Calculated properties

r²SCAN gives the La-Mg-Ir compound LaMg$_{2}$Ir in Cmcm a V/N of 23 Å3/atom. r2SCAN+rVV10 predicts that the cesium potassium selenide Cs$_{2}$K$_{12}$Se$_{7}$ in P$\bar{6}$ has a V/N of 35 Å3/atom. r²SCAN predicts that the La-Pt-Ag-In compound La$_{4}$PtAg$_{2}$In in R$\bar{3}$m has a V/N of 28 Å3/atom. r2SCAN+U gives BaCo2V2O8 in R-3 a V/N of 13 Å3/atom. In the lab, BaCo2V2O8 (I41/acd) shows a volume of 12.53 Å³/atom (diffraction). r²SCAN gives the lutetium osmium oxide LuOsO$_{4}$ in P$\bar{1}$ a V/N of 12 Å3/atom. r²SCAN gives the yttrium gallium oxide Y$_{3}$GaO in Pm$\bar{3}$m a V/N of 21 Å3/atom. r²SCAN gives NiSbP in P2$_{1}$3 a V/N of 17 Å3/atom. r²SCAN gives NaCu2F8 in C2/m a V/N of 13 Å3/atom.